At the PET-MAD-S 1.6 (machine-learned potential) level, beta-Mg3As2 (space group P-3m1) (remark: without LO-TO splitting) shows an ω<sub>max</sub>(Γ) of 294 cm-1.
At the MACE-MPA-0 (machine-learned potential) level, BeCu3O4 (space group Cm) (remark: without LO-TO splitting) shows an ω<sub>max</sub>(Γ) of 634 cm-1.
According to r2SCAN meta-GGA, Al1 Lu2 Mg1 (space group Fm-3m) (remark: without LO-TO splitting) has an ω<sub>max</sub>(Γ) of 246 cm-1.
At the PBE+D3(BJ) level, PbSnO2 (space group P4/nmm) (-1.6% biaxial strain in the (001) plane) (remark: without LO-TO splitting) shows an ω<sub>max</sub>(Γ) of 497 cm-1.
At the GGA-PBE level, PbZnTe2 (space group P-4m2) (remark: without LO-TO splitting) shows an ω<sub>max</sub>(Γ) of 151 cm-1.
At the GGA-PBEsol level, Ge1 Si1 (space group I-4m2) (+3% strain applied along the [110] axis) (remark: without LO-TO splitting) shows an ω<sub>max</sub>(Γ) of 464 cm-1. When Si0.5Ge0.5 (diamond-type random alloy, Fd-3m) is measured, the highest zone-centre phonon is 490 cm⁻¹ (film, 300 K, Raman scattering).
According to Stillinger-Weber (force field), Cd3 S4 Zn1 (space group P3m1) (fixed Cd<sub>3</sub>ZnSe<sub>4</sub> cell) (remark: without LO-TO splitting) has an ω<sub>max</sub>(Γ) of 387 cm-1.
According to PET-OMat-S (machine-learned potential), Pb3CGe2 (space group P3m1) (remark: without LO-TO splitting) has an ω<sub>max</sub>(Γ) of 415 cm-1.